Calculations on Ni<sub>6</sub>Ag<sub>2</sub>SnPb<sub>11</sub> [Pm] with DFT (LDA) yield an electronic density of states near the Fermi level (within about 0.4 eV) of 0.521 states/eV per atom.
With MS-PBEl, we obtain for NbMo<sub>15</sub> [Pm-3m] an electronic density of states near the Fermi level (within about 0.4 eV) of 0.580 states/eV per atom.
With DFT-PBEsol, we obtain for FeRuZn<sub>6</sub> [Cmcm] (shear strain of +2.25% between the [010] and [001] directions) an electronic density of states near the Fermi level (within about 0.4 eV) of 0.360 states/eV per atom, a maximum site-projected spin moment of 2.058 μ_B, a strain-induced change in total energy of 1.800 meV per atom and a shearing stress of 1.969 GPa.
Calculations on WTa<sub>3</sub>S<sub>8</sub> [P-6m2] with DFT-HSE06 yield an electronic density of states near the Fermi level (within about 0.4 eV) of 0.388 states/eV per atom.
With MS2, we obtain for TiCoGe [Pnma] an electronic density of states near the Fermi level (within about 0.4 eV) of 0.695 states/eV per atom.
Calculations on Pt3PbSb2 [Cmcm] with DFT-r2SCAN yield an electronic density of states near the Fermi level (within about 0.4 eV) of 0.443 states/eV per atom.
With DFT-HSE06, we obtain for La [P63/m] an electronic density of states near the Fermi level (within about 0.4 eV) of 1.396 states/eV per atom.
Calculations on Ge<sub>5</sub>Te<sub>6</sub> [R-3m] (+2% isotropic strain within the (0001) plane) with rSCAN yield an electronic density of states near the Fermi level (within about 0.4 eV) of 0.469 states/eV per atom.
With HSE03, we obtain for PtCoNi<sub>2</sub>Si<sub>8</sub> [R-3m] (external pressure of 6 GPa) an electronic density of states near the Fermi level (within about 0.4 eV) of 0.147 states/eV per atom.
With DFT-HSE06, we obtain for Lu8AsP3Sb4 [I4/mmm] (on the lattice of Sc8AsP3Sb4) an electronic density of states near the Fermi level (within about 0.4 eV) of 0.091 states/eV per atom.
With MS0, we obtain for CaPd4O8 [R-3m] (on the lattice of CaNi4O8) an electronic density of states near the Fermi level (within about 0.4 eV) of 0.823 states/eV per atom.
Calculations on MgVF6 [I4/mmm] with DFT (LDA) yield an electronic density of states near the Fermi level (within about 0.4 eV) of 0.505 states/eV per atom, an electron spin polarization in an energy window around E<sub>F</sub> of 99.26 % and a maximum site-projected spin moment of 0.910 μ_B.
Calculations on Lu<sub>2</sub>Cu<sub>2</sub>S<sub>5</sub> [P4<sub>2</sub>/m] with optB88-vdW yield an electronic density of states near the Fermi level (within about 0.4 eV) of 0.290 states/eV per atom.
With HISS, we obtain for V<sub>7</sub>Pd<sub>9</sub> [I4/mmm] (at the lattice parameters of Mn<sub>7</sub>Pd<sub>9</sub>) an electronic density of states near the Fermi level (within about 0.4 eV) of 0.523 states/eV per atom.
With vdW-DF-cx, we obtain for r-TiAl<sub>2</sub> an electronic density of states near the Fermi level (within about 0.4 eV) of 0.460 states/eV per atom.
Calculations on MoWCoNi<sub>2</sub>Si<sub>4</sub> [C2] (ordering with C2 symmetry, 100% of pairs unlike) with DFT-PBEsol yield an electronic density of states near the Fermi level (within about 0.4 eV) of 0.519 states/eV per atom and a total-energy difference E − E(ordered Cm) of -0.457 meV per atom.
With TM, we obtain for TlInSn2Bi2 [Cm] (remark: doubtful) an electronic density of states near the Fermi level (within about 0.4 eV) of 0.486 states/eV per atom.
With BEEF-vdW, we obtain for Ni<sub>6</sub>CuAgIn<sub>4</sub> [I4/mmm] an electronic density of states near the Fermi level (within about 0.4 eV) of 0.588 states/eV per atom.
Calculations on W7Co6 [R-3m] (+1.2% biaxial strain in the (10-10) plane) with HSEsol yield an electronic density of states near the Fermi level (within about 0.4 eV) of 0.518 states/eV per atom.
Calculations on Nb<sub>2</sub>Co<sub>2</sub>GeGa [Pmc2<sub>1</sub>] with DFT (LDA) yield an electronic density of states near the Fermi level (within about 0.4 eV) of 0.733 states/eV per atom.
Calculations on RhGe4 [P3121] with DFT-PBEsol (remark: doubtful: the average over energy may be far from the value at the Fermi level itself, and can even change the other way) yield an electronic density of states near the Fermi level (within about 0.4 eV) of 0.277 states/eV per atom.
With DFT-PBEsol, we obtain for fcc cobalt metal (tetrahedral magnetic structure) an electronic density of states near the Fermi level (within about 0.4 eV) of 2.370 states/eV per atom and a maximum site-projected spin moment of 0.020 μ_B. Experimentally, Co (cubic close-packed (fcc), nanocrystalline, Fm-3m) has an ordered moment of 1.8 μB (film, 21.6 nm, for Co, 300 K, SQUID magnetometry).
Calculations on La<sub>3</sub>Rh<sub>2</sub>ZnGa<sub>2</sub> [Cm] with DFT-HSE06 yield an electronic density of states near the Fermi level (within about 0.4 eV) of 0.605 states/eV per atom.
With DFT-r2SCAN, we obtain for SrCa3Ir2Ag2N2 [Pmna] an electronic density of states near the Fermi level (within about 0.4 eV) of 0.367 states/eV per atom and a total-energy difference E − E(ordered Fmmm) of -4.277 meV per atom.
Calculations on W<sub>2</sub>Mo<sub>4</sub>AlGa [P-1] (Pmmm ordered phase) with N12 yield an electronic density of states near the Fermi level (within about 0.4 eV) of 0.455 states/eV per atom.
With DFT-HSE06, we obtain for Co<sub>6</sub>NiPd [Pm] (ordering with Pm symmetry, 56% of pairs unlike) (remark: doubtful: the cells may be in different spin or electronic states, so their differences needn't come from the stated change) an electronic density of states near the Fermi level (within about 0.4 eV) of 0.314 states/eV per atom, an electron spin polarization in an energy window around E<sub>F</sub> of -26.83 % and a maximum site-projected spin moment of 2.117 μ_B.
With rMS-RPBEl, we obtain for MnFe<sub>4</sub>Pt<sub>3</sub>Pd<sub>4</sub> [Pmmm] (remark: not the ground state) an electronic density of states near the Fermi level (within about 0.4 eV) of 0.715 states/eV per atom, an electron spin polarization in an energy window around E<sub>F</sub> of -45.66 % and a maximum site-projected spin moment of 3.973 μ_B.
With DFT-PBEsol, we obtain for HfNb3Pt8 [Immm] an electronic density of states near the Fermi level (within about 0.4 eV) of 0.416 states/eV per atom, a polycrystalline shear modulus in the Voigt-Reuss-Hill approximation of 77.13 GPa, an aggregate Young's modulus Y (VRH) of 209.8 GPa, a ν<sub>H</sub> of 0.360, a longitudinal wave speed c<sub>L</sub> in a polycrystal of 4.521 km/s and a speed of sound (shear waves, polycrystal) of 2.114 km/s.
With optB88-vdW, we obtain for Au<sub>6</sub>Si<sub>2</sub>O<sub>7</sub> [P2/c] an electronic density of states near the Fermi level (within about 0.4 eV) of 0.212 states/eV per atom.
With EV93, we obtain for niobium(IV) oxide (NbO<sub>2</sub>) [C2/m] an electronic density of states near the Fermi level (within about 0.4 eV) of 0.279 states/eV per atom.
With DFT-r2SCAN, we obtain for Pb<sub>2</sub>Bi<sub>2</sub>S<sub>7</sub> [Imma] (remark: doubtful) an electronic density of states near the Fermi level (within about 0.4 eV) of 0.235 states/eV per atom.
Calculations on Na<sub>2</sub>FeH<sub>4</sub> [Fmmm] (ferromagnetic alignment) with SOGGA yield an electronic density of states near the Fermi level (within about 0.4 eV) of 0.394 states/eV per atom, an electron spin polarization in an energy window around E<sub>F</sub> of -70.19 % and a maximum site-projected spin moment of 1.089 μ_B.